Formula  Symmetry  System  Method  Remark  Volume [Å³/atom]  experiment
TlY3Mg2  P-3m1  -  r²SCAN  -  27.1  -
Au3TeSe3Br  R3m  -  GGA-PBEsol  doubtful: it relaxed to a cell whose proportions differ from the given one's by over 8%  26.0  -
Pr2O2S  P-3m1  -  GGA-PBEsol  -  17.5  -
Sn2Ge2Si3  R3m  -0.8% biaxial strain in the (0001) plane  r²SCAN  -  24.5  -
PbO  Fm-3m  -  GGA-PBEsol  -  17.4  PbO (P4/nmm): volume 19.64 Å³/atom (2 K, diffraction)
In2Al4As5Sb  P3m1  +1% biaxial strain in the (0001) plane  rSCAN  -  26.1  -
Bi2Sn3Sb6  R3m  -  GGA-PBEsol  -  29.8  -
InCoTiHf  P4mm  -  SevenNet-l3i5 (machine-learned potential)  -  17.6  -
OsPt4Ni3  I4/mmm  -  GGA-PBEsol  -  13.2  -
Hf5S4Se6  C2/m  -  r²SCAN+D3(BJ)  -  24.0  -
Nb2Na3S11  C2/c  -  PET-OMAD-S (machine-learned potential)  -  23.8  -
Na2TeF6  P312  -  LDA  -  13.9  -